formula; space group; system; functional; remark; result; experimental value
Ti4RhPd; No. 123; -; DFT-HSE06; -; volume 15.5 Å³ per atom; -
B2Ga2Al3As7; No. 160; -; PBEsol0; -; calculated band gap 1.70 eV; -
BaAg2P2; No. 139; -; DFT-r2SCAN; doubtful: two programs disagree under PBEsol; resistivity times mean free path, ρλ (along c) 77.96 10⁻¹⁶ Ω m²; -
ScPd5Sb; No. 123; -; AM05; -; density of states within about 0.2 eV of the Fermi level 0.208 states/eV per atom; -
Heusler MnCo2Sn; -; under +1.12% shear between [110] and [001]; PET-OMat-S (machine-learned potential); -; lowest optical phonon at the zone centre (negative if imaginary) 200.8 cm⁻¹; -
AgInAu2; Pmm2; -; DFT-HSE06; -; formation energy -0.11 eV per atom; -
Heusler ZrPd2Al; -; -; DFT-PBEsol; -; lowest optical phonon at the zone centre (negative if imaginary) 69.93 cm⁻¹; -
K2NaLiZn2Se4; No. 21; -; DFT-r2SCAN; -; volume 24.5 Å³ per atom; -
Ca2Ge4AsP3; No. 6; under +2.25% shear between [010] and [001]; SOGGA; -; density of states within about 0.2 eV of the Fermi level 0.090 states/eV per atom; -
2H graphite (carbon); -; uniaxially strained by +1% along [1-100]; r2SCAN+rVV10; -; lowest optical phonon at the zone centre (negative if imaginary) 44.75 cm⁻¹; -
Co3Pt6CuNi2; C2/m; -; MACE-MPA-0 (machine-learned potential); -; volume 13.8 Å³ per atom; -
TaRuAl; I4mm; on the lattice of MoRuAl; PBEsol+DMFT; -; "largest lasting moment of a d shell in the paramagnet 0.033 μB; largest instantaneous moment of a d shell 1.434 μB; mass enhancement of the quasiparticles 1.040"; -
potassium cyanide (KCN); No. 59; -; M06-HF; -; calculated smallest direct gap 13.55 eV; -
Ti5Pb; No. 65; -; DFT-PBEsol; -; formation energy -0.08 eV per atom; -
Y3GeS2; No. 164; -; r2SCAN+D3(BJ)-ATM+SOC; -; density of states within about 0.2 eV of the Fermi level 0.288 states/eV per atom; -
Na2PdS2; No. 36; -; HSEsol; -; volume 19.5 Å³ per atom; -
GaBNP; No. 156; -3.6% isotropic strain within the (0001) plane; DFT-PBEsol; -; "lowest optical phonon at the zone centre (negative if imaginary) 158.6 cm⁻¹; mean lattice thermal conductivity at 300 K 200.5 W/(m K); lattice thermal conductivity across the c axis at 300 K 233.2 W/(m K); lattice thermal conductivity along the c axis at 300 K 135.0 W/(m K); mean lattice thermal conductivity at 300 K with a single isotope of each element 219.5 W/(m K)"; -
Sr2BN2I; No. 166; -; DFT-PBEsol; -; "shear modulus (Hill average) 16.38 GPa; Young's modulus (Hill average) 43.98 GPa; elastic constant C11 80.71 GPa; elastic constant C12 36.46 GPa; elastic constant C13 28.14 GPa"; -
Ti4Zn; No. 139; -; DFT-r2SCAN; -; formation energy -0.08 eV per atom; -
MgSnSeO6; No. 149; -; PBEsol+D3(BJ); -; volume 11.2 Å³ per atom; -
Hf4N; Pm-3m; -; DFT-PBEsol; -; resistivity at 300 K 25.7 μΩ cm; -
lithium orthovanadate (Li3VO4); No. 12; lattice fixed to that of Li3TaO4; DFT-HSE06; -; calculated smallest direct gap 2.804 eV; unstrained Li3VO4 (Pmn21): optical gap = 3.87 eV (single crystal, UV-visible transmission edge)
MgHgO2; R-3m; -; PBEsol on HSE06 bands + spin-orbit coupling; -; "electron mobility at 300 K (mean over directions) 139.4 cm²/(V s); electron mobility at 300 K (in the basal plane) 177.0 cm²/(V s); electron mobility at 300 K (along c) 64.30 cm²/(V s)"; -
CaMg3H4N4; P2; -; SOGGA; -; "shear modulus (Hill average) 27.45 GPa; Young's modulus (Hill average) 72.61 GPa; highest zone-centre vibration of the computed cell 3128 cm⁻¹; Poisson's ratio (Hill average) 0.323; longitudinal speed of sound in a polycrystal 6.714 km/s; transverse speed of sound in a polycrystal 3.437 km/s"; -
Hf3Zr2S6Se4; No. 156; under 2 GPa; rVV10; without LO-TO splitting; highest zone-center phonon frequency 332 cm⁻¹; -
HgMg4S2Te3; R3m; -; DFT-r2SCAN; -; mean electron effective mass 0.16 electron masses; -
NbIr3; No. 221; +2.25% isotropic strain within the (001) plane; DFT-PBEsol; -; "density of states within about 0.2 eV of the Fermi level 0.428 states/eV per atom; mean Fermi velocity 5.813 10⁵ m/s; energy relative to the unstrained cell 26.56 meV/atom; mean in-plane stress, positive in tension 12.41 GPa"; -
HfTa2NbC4; No. 25; -; DFT-HSE06; -; calculated band gap 0.00 eV; -
In3Al2AsSb4; No. 160; -1% isotropic strain within the (0001) plane; r2SCAN+D4; -; volume 30.7 Å³ per atom; -
D03-ordered triiron aluminide; -; +2% isotropic strain within the (001) plane; DFT-HSE06; -; calculated band gap 0.00 eV; unstrained Fe3Al (Fm-3m): band gap = 0 eV (metallic, no gap)
Cu2In; Cmcm; +1.5% biaxial strain in the (001) plane; CHGNet 0.3.0 (machine-learned potential); -; "energy relative to the unstrained cell 1.391 meV/atom; mean in-plane stress, positive in tension 0.885 GPa"; -
Cs2PbBr4; C2/m; -2% biaxial strain in the (010) plane; DFT-PBEsol; -; static dielectric constant 12.0; -